HSE06 run on CdZn2WAs4 [I-42m] finished: softest optical mode frequency at q = 0 (negative if unstable) = 45.36 cm-1
PBEsol run on CdF6ScTl [P312] finished: elastic stiffness constant C13 = 21.05 GPa, elastic stiffness constant C33 = 25.42 GPa, elastic stiffness constant C44 = 10.85 GPa, ν_H = 0.346, polycrystalline longitudinal sound velocity = 3.064 km/s, S-wave velocity of the polycrystalline material = 1.488 km/s
TPSS run on α-cristobalite SiO2 [P41212] finished: calculated VBM–CBM gap = 6.04 eV [measured: SiO2 (P3221): optical gap 8.5 eV (the onset of absorption, not the exciton's peak, at 80 K, by optical absorption, on a single crystal)]
rMS-RPBEl run on Mo5Ta [Cmmm], +2% biaxial strain in the (001) plane finished: electronic density of states near the Fermi level (within about 0.2 eV) = 0.507 states/eV per atom
HSE06+BSE run on A-type yttrium oxide [P-3m1], +2.25% uniaxial strain along [1-100], other dimensions held finished: n_BSE(589 nm) = 2.173 [measured: unstrained Y2O3 (Ia-3): refractive index 1.92 (mean index)]
PBEsol run on NaRbS4Ta2 [P-3m1] finished: elastic stiffness constant C13 = 38.18 GPa, elastic stiffness constant C33 = 159.8 GPa, elastic stiffness constant C44 = 45.17 GPa, ν_H = 0.235, polycrystalline longitudinal sound velocity = 4.834 km/s, S-wave velocity of the polycrystalline material = 2.844 km/s
r²SCAN run on AsGa2In2Sb3 [Pmm2], -2% biaxial strain in the (100) plane finished: a-axis lattice constant = 4.463 Å, cell parameter along the b axis = 4.328 Å, unit-cell parameter c = 12.26 Å, mass density = 5.678 g/cm^3, average distance from each atom to its closest neighbor = 2.634 Å, shortest Ga–X distance (X in the first shell) = 2.552 Å
HSE06 run on CaMgS2 [R-3m] finished: calculated VBM–CBM gap = 3.80 eV
LDA run on IrPTe [P213] finished: cell volume per atom = 18.1 Å³/atom
r²SCAN run on In7N3As3Sb [Imm2] finished: cell volume per atom = 22.9 Å³/atom
PET-OMat-S (machine-learned potential) run on Al5Cu4Ni [P4/mmm] finished: elastic stiffness constant C44 = 64.33 GPa, ν_H = 0.395
r2SCAN+rVV10 run on In4NiPd [P4/mmm] finished: electronic density of states near the Fermi level (within about 0.2 eV) = 0.407 states/eV per atom
BEEF-vdW run on AgCl12Ta2 [P-1] finished: enthalpy of formation = -1.25 eV atom⁻¹
HSE06 run on Ba3Br4I4Sr [I4mm] (remark: doubtful: it includes the strain energy of another functional's geometry) finished: mixing energy relative to BaBrI and SrBrI in the P4/nmm structure = 3.237 meV atom⁻¹
vdW-DF3-opt2 run on Mg2Al2Se3Te2 [P-3m1] finished: hole conductivity effective mass (directional harmonic mean) = 0.582 m_e
r²SCAN run on Ag2CuO6ScY2 [C2] finished: average bond length from Cu to its 2 closest atoms = 1.860 Å, average bond length from Ag to its 2 closest atoms = 2.037 Å
r²SCAN run on CuRhZr4 [Cmmm] finished: a-axis lattice constant = 4.643 Å, cell parameter along the b axis = 10.76 Å, unit-cell parameter c = 4.632 Å, mass density = 7.622 g/cm^3, average distance from each atom to its closest neighbor = 2.846 Å
PBEsol run on aluminum tetraoxycarbide (Al4CO4) [Cmc21], +2% uniaxial strain along [010] finished: E_strained − E_unstrained = 1.833 meV atom⁻¹, σ (uniaxial, tension positive) = 2.375 GPa
SCAN run on Al3AsInN3 [R3m] finished: electronic density of states near the Fermi level (within about 0.2 eV) = 0.117 states/eV per atom
PBEsol run on cubic Ba2BiTaO6 [Fm-3m] finished: enthalpy of formation = -2.59 eV atom⁻¹
optB88-vdW run on AgAlMg [Cmcm], on the lattice of MgCuAl finished: electronic density of states near the Fermi level (within about 0.2 eV) = 0.263 states/eV per atom
PET-OMat-S (machine-learned potential) run on Au2GeSSe2 [Cmc21] (remark: doubtful: it relaxed to a cell whose proportions differ from the given one's by over 8%; without LO-TO splitting) finished: ω_max(Γ) = 359 cm-1
HSE06 run on In2Ga3BN6 [Pmm2] finished: calculated minimum direct band gap = 1.781 eV, hole conductivity effective mass (directional harmonic mean) = 0.459 m_e
r2SCAN+rVV10 run on AgTi4 [I4/mmm] finished: electronic density of states near the Fermi level (within about 0.2 eV) = 1.202 states/eV per atom
r²SCAN run on zinc telluride (ZnTe) [F-43m], +1.5% shear strain between [110] and [001] finished: softest optical mode frequency at q = 0 (negative if unstable) = 174.6 cm-1, ε_∞ (isotropic average) = 7.853, direction-averaged n(0) = 2.802 [measured: unstrained ZnTe (F-43m): electronic permittivity 7.28, refractive index 3.1 (300 K, near band gap, long-wavelength side)]
HSE06 run on CuIrMoV [Pmmm] finished: calculated VBM–CBM gap = 0.00 eV
PET-OMat-S (machine-learned potential) run on Ga2AlBN4 [P-42m] finished: elastic stiffness constant C44 = 178.9 GPa, ν_H = 0.228, estimated Vickers hardness (empirical correlation) = 21.01 GPa, polycrystalline longitudinal sound velocity = 8.951 km/s, S-wave velocity of the polycrystalline material = 5.315 km/s, Debye temperature from elastic wave velocities = 818.0 K
PBEsol run on BaClKSe [P4/mmm] finished: softest optical mode frequency at q = 0 (negative if unstable) = 58.50 cm-1, ε_∞ (isotropic average) = 3.889, orientation-averaged phonon thermal conductivity at 300 K = 3.321 W/(m K), κ_lat ⊥ c at 300 K = 3.619 W/(m K), average lattice thermal conductivity of the isotopically pure crystal at 300 K = 3.357 W/(m K), direction-averaged n(0) = 1.972
r2SCAN+rVV10 run on F4MoN2 [P-1] finished: softest optical mode frequency at q = 0 (negative if unstable) = 31.50 cm-1
SevenNet-l3i5 (machine-learned potential) run on CrIr3 [Pm-3m] finished: softest optical mode frequency at q = 0 (negative if unstable) = 108.7 cm-1
HISS+SOC run on Ga4AlN4As [I-4m2] finished: electronic density of states near the Fermi level (within about 0.2 eV) = 0.025 states/eV per atom
r²SCAN run on AcAgKScSe4 [P2/m] (remark: doubtful) finished: hole conductivity effective mass (directional harmonic mean) = 0.448 m_e